{"formula": "SnBaN2", "sg": "I-42d", "xc": "mBEEF", "computed E_g (direct) [eV]": 2.004}
{"formula": "MnZrCa2O6", "sg": "Fm-3m", "case": "fixed Sr2ZrMnO6 cell", "xc": "DD-PBE0", "maximum atom-resolved spin moment [μB]": 2.820}
{"formula": "FeSb2", "sg": "I4/mcm", "case": "fixed FeBi2 cell", "xc": "HSE06", "remark": "doubtful; without LO-TO splitting", "ω_max(Γ) [cm-1]": 120, "measured": "unstrained FeSb2 (orthorhombic Pnnm): highest zone-centre phonon 269 cm⁻¹ (single crystal, 295 K, polarized infrared reflectance)"}
{"formula": "C15 Co2Zr", "case": "under uniaxial strain of +1.6% in the [001] direction, other dimensions fixed", "xc": "r²SCAN", "ρ(300 K) [micro-ohm cm]": 49.5}
{"formula": "Ti2ZrTaN4", "sg": "Pmm2", "xc": "SevenNet-l3i5 (machine-learned potential)", "VRH shear modulus G [GPa]": 132.7, "isotropic Young's modulus in the Voigt–Reuss–Hill (VRH) scheme [GPa]": 348.9, "isotropic Poisson ratio (VRH)": 0.315, "isotropic aggregate V_P [km/s]": 7.657, "S-wave velocity of the polycrystalline material [km/s]": 3.981, "elastic-constant Debye temperature T_D [K]": 605.6}
{"formula": "InKS2", "sg": "I-4m2", "xc": "WC", "remark": "doubtful: it includes the strain energy of another functional's geometry", "heat of formation [eV/atom]": -0.92}
{"formula": "Mg3BaS4", "sg": "P6_3/mmc", "xc": "PBEsol", "remark": "without LO-TO splitting", "ω_max(Γ) [cm-1]": 360}
{"formula": "B5N2P2As", "sg": "I-4m2", "case": "at 2.5 GPa", "xc": "PET-OMat-S (machine-learned potential)", "average volume per atom [Å³/atom]": 9.6}